Calculated properties

PBEsol run on ordered RuGe0.25Si0.75 [R3, #146], at 4 gigapascals (remark: without LO-TO splitting) finished: highest Γ-point phonon frequency = 444 cm⁻¹
HSE06 run on Al2 Ga1 In3 N6 [P3m1, #156] finished: computed minimum direct band gap = 1.611 eV
r2SCAN run on Cl1 F1 O6 Sc2 Se2 [Pm, #6] finished: lowest Γ-point phonon frequency excluding acoustic modes (imaginary reported as negative) = 57.98 cm⁻¹, ⟨ε∞⟩ = 3.201, long-wavelength refractive index n∞ averaged over polarisation directions = 1.789
r2SCAN run on Li1 Na1 Se3 Zr1 [C2/m, #12], -1.6% (001) biaxial strain finished: lowest Γ-point phonon frequency excluding acoustic modes (imaginary reported as negative) = 65.93 cm⁻¹
r2SCAN run on Al4 C2 S1 Se1 [I-4, #82], shear strain of +1.8% between the [100] and [001] directions finished: average nearest-neighbor distance = 2.076 Å, minimum first-shell distance around Se = 2.457 Å, d_max from Se to its first coordination shell = 2.478 Å
Stillinger-Weber (force field) run on greenockite (CdS), -1.5% axial strain in the [1-100] direction finished: V/N = 24.6 Å³/atom; vs experimental value: unstrained CdS (P63mc): volume = 25.12 Å³/atom (diffraction)
PBEsol run on Ag1 Bi2 In2 Pd1 [F222, #22] finished: bulk modulus K = 76 GPa
PBEsol+U run on Li2BaHfO4 [I-42m] finished: hole effective mass (harmonic mean over directions) = 1.394 m_0, Voigt–Reuss–Hill shear modulus = 29.28 GPa, modulus of elasticity (Hill average) = 77.76 GPa, C11 = 148.6 GPa, C12 = 57.34 GPa
r2SCAN run on As4 Co4 S3 Se1 [R3, #146] finished: V/N = 14.7 Å³/atom
MACE-MPA-0 (machine-learned potential) run on Ag3 Sc2 Zr1 [P4/mmm, #123] finished: bulk modulus K = 77 GPa
HSE06 run on Ba2PtCuN [P4/mmm] finished: computed energy band gap = 0.00 eV
HSE06 run on 4H-Cu [P63/mmc, #194] finished: V/N = 12.0 Å³/atom; vs experimental value: Cu (Fm-3m): volume = 11.81 Å³/atom (diffraction)
HSE06 run on Ag1 Cd1 Cu1 Se4 Si1 [I-4, #82], lattice parameters set to AgCuZnSiSe4 values finished: computed energy band gap = 1.67 eV
HSE06 run on Mg1 Se1 [P42/mnm, #136] finished: computed energy band gap = 3.62 eV; vs experimental value: Mg1 Se1 (zincblende, F-43m): band gap = 4.0 eV
HSE06 run on Cl4 Cu2 Zn1 [I-42m, #121] (remark: without LO-TO splitting) finished: highest Γ-point phonon frequency = 280 cm⁻¹
LDA run on Cs1 Rb1 Te1 [P42/mmc, #131] finished: hole effective mass (harmonic mean over directions) = 1.822 m_0, Voigt–Reuss–Hill shear modulus = 3.71 GPa, modulus of elasticity (Hill average) = 10.39 GPa, ν_VRH = 0.401, longitudinal sound velocity vl (polycrystalline) = 2.405 km/s